DFT results

When BiInSe3 (alloy, R-3m) is measured, the band gap is 0.85 eV (film, optical). When a (100)-oriented BiInSe3 surface [Pnma] (4.9 Å thick film) is calculated with HISS, the calculated electronic band gap is 1.49 eV.
We ran HSE03 on AgInBi [F-43m] and found that its calculated electronic band gap is 0.00 eV.